{"formula": "Sc2LaH3At6", "sg": "Cm, No. 8", "case": "lattice fixed to that of LaSc2F3At6", "xc": "PET-MAD-S 1.6+D3(BJ) (machine-learned potential)", "remark": "without LO-TO splitting", "highest Γ-point phonon frequency [cm^-1]": 967}
{"formula": "ordered Ga0.5Al0.5Sb", "sg": "I-42d, No. 122", "xc": "r²SCAN+rVV10", "volume per atom [Å³/atom]": 28.8}
{"formula": "InGaAl2N4", "sg": "R-3m", "case": "-1% biaxial strain in the (0001) plane", "xc": "RS-DDH", "calculated Eg (direct) [eV]": 4.051}
{"formula": "CuSr2O2Cl", "sg": "R-3m, No. 166", "xc": "PET-MAD-S 1.6+D3(BJ) (machine-learned potential)", "modulus of rigidity (Hill average) [GPa]": 20.54, "polycrystalline Young's modulus (Hill) [GPa]": 55.03, "second-order elastic constant C11 [GPa]": 89.63, "second-order elastic constant C12 [GPa]": 46.66, "second-order elastic constant C13 [GPa]": 38.33, "second-order elastic constant C33 [GPa]": 89.30}
{"formula": "Ag2AcBS4", "sg": "I222, No. 23", "case": "-3.6% [100] uniaxial strain", "xc": "HSE06 hybrid DFT", "calculated VBM–CBM gap [eV]": 1.57}
{"formula": "BaO", "sg": "P63/mmc", "xc": "r2SCAN meta-GGA", "modulus of rigidity (Hill average) [GPa]": 14.41, "polycrystalline Young's modulus (Hill) [GPa]": 40.09, "second-order elastic constant C11 [GPa]": 74.82, "second-order elastic constant C12 [GPa]": 65.66, "second-order elastic constant C13 [GPa]": 39.43, "expt.": "BaO (rock salt, Fm-3m): shear modulus 36.7 GPa (280 K, adiabatic, Hill average of single-crystal constants, ultrasonic pulse)"}
{"formula": "AuTa4", "sg": "I4/m, No. 87", "xc": "r2SCAN meta-GGA", "average DOS within approximately ±0.2 eV of the Fermi level [states/eV per atom]": 0.823}
{"formula": "AlGa2PSb2", "sg": "Imm2, No. 44", "xc": "AM05", "remark": "doubtful: it includes the strain energy of another functional's geometry", "formation enthalpy [eV/atom]": -0.20}
{"formula": "HgMg6O7", "sg": "R-3m, No. 166", "xc": "r2SCAN meta-GGA", "average electron effective mass [m_e]": 0.76}
{"formula": "GaLa3C", "sg": "Pm-3m, No. 221", "xc": "HSE03", "bulk modulus B [GPa]": 58}
{"formula": "HfSe2", "sg": "I-42d", "xc": "DFT-LDA", "calculated Eg (direct) [eV]": 1.860, "expt.": "HfSe2 (1T, P-3m1): smallest direct gap 2.02 eV (reflectivity)"}
{"formula": "Ti2CuB2", "sg": "P4/mbm", "xc": "SevenNet-0 (machine-learned potential)", "modulus of rigidity (Hill average) [GPa]": 90.39, "polycrystalline Young's modulus (Hill) [GPa]": 234.2, "second-order elastic constant C11 [GPa]": 271.9, "second-order elastic constant C12 [GPa]": 172.9, "second-order elastic constant C13 [GPa]": 144.2, "second-order elastic constant C33 [GPa]": 258.1}